First-principles data

compound  symmetry  method  bulk modulus B0 [GPa]  expt.
Hf4Zr2TiIrSi8  Pm, #6  PET-OMat-S (machine-learned potential)  150  -
TaVP2  Imm2, #44  GGA-PBEsol  203  -
Ta2O5 (tantalum pentoxide)  Pbam, #55  GGA-PBE  20  -
MgZnIn4O8  F-43m, #216  AM05  137  -
Ta2W2CN3  P3m1, #156  MACE-MPA-0 (machine-learned potential)  350  -
InGaSe2  Pmn21  GGA-PBEsol  35  -
Ga6Te2SSe3  P321, #150  PET-OMAD-S+D3(BJ) (machine-learned potential)  36  -
Mn3Ni3AsP2  P-6  MACE-MPA-0 (machine-learned potential)  120  -
Zn3CdO4  Pm-3m, #221  GGA-PBEsol  173  -
Y2ScAl2InN6  C2/m, #12  PET-OMat-S (machine-learned potential)  131  -
cubic vacancy-ordered double perovskite rubidium hexaiodostannate  -  PET-OMat-S (machine-learned potential)  7  -
Hf3SSe5  Cm, #8  r²SCAN+D3(BJ)  35  -
Sn8Sb4Br3Cl  R-3m, #166  MACE-MPA-0 (machine-learned potential)  31  -
GaAlPN  I2_12_12_1, #24  PET-OMat-S (machine-learned potential)  115  -
Mg2Hf3O8  P63mc  SevenNet-0 (machine-learned potential)  118  -
zinc-blende SiGe  F-43m  LDA  86  -
rhombohedral lanthanum aluminate  -  SevenNet-0 (machine-learned potential)  173  bulk modulus 190 GPa
ScInO3  R3c, #161  GGA-PBEsol  176  -
Sn6SiGeO16  Pmmm  rigid-ion Morse (force field)  227  -
IrCoGeSi  P2_1, #4  SevenNet-l3i5 (machine-learned potential)  164  -
BaScAlB2O7  R3, #146  GGA-PBE  77  -
SnSi2GeO8  P-1  rigid-ion Morse (force field)  274  -
PdNiGe2  P2_1/m, #11  MACE-MPA-0 (machine-learned potential)  114  -
GaAl3PSb3  Amm2, #38  GGA-PBE  54  -